Computed values

Formula & Symmetry & System & Method & Remark & Theoretical energy band gap [eV] & measured \\
\hline
Se$_{3}$Zr & P2$_{1}$/m & - & r2SCAN+rVV10 & - & 0.6 & optical gap 1.25 eV (Se3Zr type) \\
Al$_{2}$Cu$_{2}$S$_{3}$Te & C2 & +2.25% biaxial (100) strain at constant perpendicular cell length & mBJ & - & 1.8 & - \\
Ba$_{2}$CdO$_{6}$W & I4/m & - & LAK & - & 3.6 & - \\
LiNa$_{2}$S$_{4}$Ta & P-42m & uniaxial ε_[100] = +2%, ε$_{⊥}$ = 0 & DFT-PBEsol & - & 3.1 & - \\
Cd2HgSe3 & Cc & -0.75% biaxial strain in the (001) plane & hybrid DFT (HSE06) & - & 0.9 & - \\
N$_{4}$NbTa$_{2}$V & P4mm & - & r2SCAN+rVV10 & not the ground state; doubtful & 0.0 & - \\
IRb & P6$_{3}$/mmc & - & hybrid DFT (HSE06) & - & 4.7 & IRb (rocksalt, Fm-3m): band gap 6.1 eV \\
α-CdP$_{2}$ & - & biaxial ε$_{∥}$ = -1.2%, (001) plane & TASK & - & 2.2 & unstrained CdP2 (P43212): band gap 2.02 eV (single crystal, 293 K) \\